Calculated properties

Crystal, Symmetry, System, Method, Remark, Result, measured
CoAl2, "Cmmm, No. 65", -, DFT (LDA), -, average DOS within approximately ±0.2 eV of the Fermi level 0.428 states/eV per atom; G_VRH 65.82 GPa; VRH Young's modulus 173.3 GPa; Poisson's ratio ν_H in the Hill approximation 0.317; polycrystalline longitudinal sound velocity 6.932 km/s; v_t (polycrystal) 3.590 km/s, -
CsYNi4As4, C2/m, -, MACE-MPA-0 (machine-learned potential), -, lowest zone-center optical phonon frequency (negative if imaginary) 34.36 cm^-1, -
Al4PSb2As, "Pmm2, No. 25", at 8 GPa, DFT-PBE, -, computed energy gap 0.55 eV, -
HgTiO3, "R-3c, No. 167", -, DFT-PBEsol, -, CBM effective mass 0.42 m_e, -
TiSe2, -, two-dimensional structure, DFT-PBEsol, -, workfunction 5.34 eV, -
Tl4Ga4SSe7, "Pm, No. 6", -, r2SCAN+rVV10, -, cell volume per atom 27.1 Å^3/atom, -
TiReS2Se2, -, two-dimensional structure, DFT (LDA), doubtful, workfunction 5.94 eV, -
Ge3Si3N8, "Cc, No. 9", -, HSE06+D3(BJ), -, computed E_g^dir 5.029 eV, -
ReWS3Te, P3m1, -, MACE-MPA-0 (machine-learned potential), doubtful: it includes the strain energy of another functional's geometry, formation enthalpy -0.34 eV/atom, -
NdRu3Si2, "P6/mmm, No. 191", -, DFT-PBEsol, -, average DOS within approximately ±0.2 eV of the Fermi level 0.934 states/eV per atom, -
TaNb2W4Al, "P4/mmm, No. 123", -, PET-MAD-S 1.6 (machine-learned potential), -, compression modulus 208 GPa, -
Sc2SeTe2, -, sheet, optB88-vdW, doubtful, electron affinity χ 4.89 eV, -
MnTe, Cmcm, -, DFT-PBEsol, -, maximum first-shell Mn–neighbour separation r_max 2.883 angstrom, -
rock-salt LiBr, Fm-3m, +5.4% shear strain between [001] and [110], GW (G0W0 from PBE), -, computed energy gap 6.94 eV, unstrained LiBr (Fm-3m): band gap 7.6 eV
In4Se3S, "P-6m2, No. 187", -, DFT (LDA), doubtful: it includes the strain energy of another functional's geometry, formation enthalpy -0.50 eV/atom, -
TiSnS2Se2, "C2/m, No. 12", under uniaxial strain of +1% in the [010] direction, SCAN, -, computed energy gap 0.00 eV, -
Li2PtC2, P-3m1, +1% uniaxial strain along [11-20], LAK, -, cell volume per atom 14.0 Å^3/atom, -
Ba3ZrTi2O9, "Cmm2, No. 35", ε_biax = +0.8% in the (100) plane, DFT-PBEsol, -, cell volume per atom 13.5 Å^3/atom, -
V4CoB2Ge, "I4/mcm, No. 140", -, DFT-PBE, -, largest atomic spin magnetic moment 0.590 μ_B, -
In2Sc3Al3N8, "Cm, No. 8", keeping the In2Ga3Al3N8 lattice, DFT-PBE, -, CBM effective mass 0.33 m_e, -
wurtzite GaN, -, ε_biax = +1.6% in the (11-20) plane, DFT-PBEsol, -, ε_⊥ (normal to the (11-20) plane) -0.943 %, -
VO2, "I4_1/amd, No. 141", -, DFT-PBE, -, average DOS within approximately ±0.4 eV of the Fermi level 0.633 states/eV per atom; spin polarization near E_F 96.24 %; largest atomic spin magnetic moment 1.081 μ_B; ΔE relative to C2/m 53.39 meV per atom, -
D022 TiAl3, -, "+3% biaxial strain parallel to (001), zero out-of-plane strain", EAM (force field), doubtful: it relaxed to a cell whose proportions differ from the given one's by over 8%, E_strained − E_unstrained 21.72 meV per atom; mean biaxial stress (tension positive) 6.247 GPa, -
TiMoAl6, "P4/mmm, No. 123", ε_biax = -3.6% in the (001) plane, DFT (LDA), -, average DOS within approximately ±0.2 eV of the Fermi level 0.273 states/eV per atom; E_strained − E_unstrained 43.05 meV per atom; mean biaxial stress (tension positive) -14.02 GPa, -
FeNiF4, Cmmm, -, SevenNet-0 (machine-learned potential), -, compression modulus 112 GPa, -
TiPtSi2, "Pmn2_1, No. 31", -, DFT-PBE, -, cell volume per atom 14.6 Å^3/atom, -
rock-salt SrTe, -, under uniaxial strain of -1% in the [111] direction, DFT-PBE, -, static relative permittivity 11.8, -
Hf3Zr5N8, "P-6m2, No. 187", under uniaxial strain of +0.75% in the [0001] direction, PET-OMAD-S (machine-learned potential), -, cell volume per atom 11.6 Å^3/atom, -
Sb2Te3, "R-3m, No. 166", -, PBE+D3(BJ), -, G_VRH 25.34 GPa; VRH Young's modulus 62.95 GPa; elastic tensor component C11 80.84 GPa; elastic tensor component C12 20.65 GPa; elastic tensor component C13 28.42 GPa; elastic tensor component C33 53.26 GPa, "shear modulus 18 GPa (polycrystal, 300 K, resonant ultrasound), Young's modulus 45 GPa (polycrystal, 300 K, resonant ultrasound)"
Li3Ag, Fm-3m, -, PBE+D3(BJ), -, formation enthalpy -0.16 eV/atom, -
SnP, "P-6m2, No. 187", -, PBE+D3(BJ), -, formation enthalpy 0.12 eV/atom, -
MoSSe, -, "two-dimensional structure, in-plane strain: +1%, biaxial", PET-OMAD-S (machine-learned potential), -, lowest zone-center optical phonon frequency (negative if imaginary) 129.6 cm^-1, -